Simulation summary

| Formula | Space group | Case | Theory | Remark | Result | lab value |
|---|---|---|---|---|---|---|
| Pb2SnTiO6 | Pmm2 | - | DFT-PBE | - | computed VBM–CBM gap 1.9 eV | - |
| Cu₂K₂Cl₃Br₃ | Cm, monoclinic | - | SCAN | - | computed VBM–CBM gap 0.0 eV | - |
| Al₄Ba | I4/mmm, tetragonal | -0.75% uniaxial strain along [001] | PET-OMat-S (machine-learned potential) | - | volume per atom 24 Å³/atom | - |
| InBAl₂As₄ | Pm, monoclinic | -2.4% uniaxial strain along [100] | DFT-PBEsol | - | hole conductivity effective mass (directional harmonic mean) 0.174 m_e | - |
| AlGa₂As₃ | P3m1, trigonal | -0.75% biaxial strain in the (0001) plane | DFT-PBE | - | computed VBM–CBM gap 0.8 eV | - |
| HfZr3Ti2N6 | Cm | +1% biaxial strain in the (001) plane, other dimensions held | RPBE | - | electronic DOS in a window of about ±0.4 eV centered on the Fermi energy 0.384 states/eV per atom | - |
| ε-InSe | - | +2% biaxial strain in the (0001) plane | PET-OMAD-S+D3(BJ) (machine-learned potential) | without LO-TO splitting | highest Γ-point phonon frequency 220 cm^-1 | unstrained InSe (P-6m2): highest zone-centre phonon 226 cm⁻¹ (Raman scattering) |
| CsCl-type ZrCu | - | - | DFT-HSE06 | doubtful | magnetization M 0.4 Bohr magnetons per atom | - |
| ScGaLu₂S₆ | P6̄m2, hexagonal | - | MACE-MPA-0 (machine-learned potential) | - | c44 31.97 GPa; ν (Hill average) 0.366; vL (polycrystal) 4.734 km s⁻¹; transverse sound velocity vt of the polycrystalline aggregate 2.175 km s⁻¹; elastic Debye temperature θD 257.3 K | - |
| ZrHf₂Se₆ | P3̄m1, trigonal | -3% biaxial strain in the (0001) plane | PET-OMAD-S+D3(BJ) (machine-learned potential) | - | volume per atom 22 Å³/atom | - |
| CuFeY | Imma, orthorhombic | -2% biaxial strain in the (001) plane | DFT-PBE | - | maximum first-shell bond length around yttrium 3.173 Å; lattice strain Δd/d0 of the (001) planes 2.148 % | - |
| WSnO₅ | Pm, monoclinic | -0.5% biaxial strain in the (001) plane | DFT-PBEsol | doubtful | electron band mass 0.48 m_e | - |